When Cu2Ga2Se3S (space group C2) (at 4 GPa) is calculated with B1WC, the computed smallest direct gap is 1.746 eV. When CuGaS0.5Se1.5 (alloy, I-42d) at ambient pressure is measured, the optical gap is 1.67 eV (absorption).
When tetragonal Si5CGe4 (space group I-4m2) is calculated with DFT-LDA (remark: doubtful: it includes the strain energy of another functional's geometry), the E_f is 0.2 eV/atom.
When monoclinic Cu2CdPbSTe3 (space group Cm) is calculated with r2SCAN+rVV10, the E_f is -0.3 eV/atom.
We ran r2SCAN meta-GGA on trigonal Ge2Sn4Se5Te (space group P3m1) ((11-20) plane strained biaxially by -0.5%) and found that its average volume per atom is 27 Å3/atom.
When V5Au (space group Cmmm) is calculated with SevenNet-0 (machine-learned potential) (remark: without LO-TO splitting), the highest Γ-point phonon frequency is 257 cm^-1.
We ran r2SCAN meta-GGA on cubic Mn2RuSn (space group F-43m) ((111) plane strained biaxially by -1.5%) and found that its average volume per atom is 15 Å3/atom.
When rhombohedral Sn3Ge2SiN8 (space group R3m) is calculated with HSE06 hybrid DFT, the computed band-gap energy is 2.0 eV.
When rhombohedral Sb2Se2Te (space group R3m) is calculated with optB86b-vdW, the computed band-gap energy is 0.4 eV.
When tetragonal tantalum selenide Ta2Se (space group P4/nmm) is calculated with r2SCAN+rVV10, the N(E) within ~0.2 eV of E_F is 0.609 states/eV per atom.
We ran MS2 on SnSi6C (space group P-42m) and found that its average volume per atom is 19 Å3/atom.
When rhombohedral rubidium iridium selenide RbIrSe2 (space group R-3m) is calculated with DD-r2SCANH, the computed smallest direct gap is 1.975 eV.
When tetragonal Rh2Co3 intermetallic (space group I4/mmm) is calculated with DFT (PBEsol), the N(E) within ~0.4 eV of E_F is 1.366 states/eV per atom, the spin polarisation near the Fermi level is -20.90 % and the largest atomic spin magnetic moment is 1.711 μ_B.
When Ni5In (space group Cmmm) is calculated with r2SCAN+rVV10, the average volume per atom is 12 Å3/atom.
When monoclinic HfPtSe2Te2 (space group Pm) is calculated with BEEF-vdW, the average volume per atom is 28 Å3/atom.
When CaTi2O4-type MgAl2O4 (+2.25% strain applied along the [100] axis) is calculated with OFR2, the average volume per atom is 9 Å3/atom. In the lab, unstrained MgAl2O4 (Fd-3m) shows a volume of 9.87 Å³/atom (diffraction).
When tetragonal silver aluminum selenide AgAlSe2 (space group P-4m2) ((001) plane strained biaxially by -0.75%) is calculated with HSE06 hybrid DFT, the computed smallest direct gap is 1.874 eV. Measurements on unstrained AgAlSe2 (chalcopyrite, I-42d) find a band gap of 2.55 eV.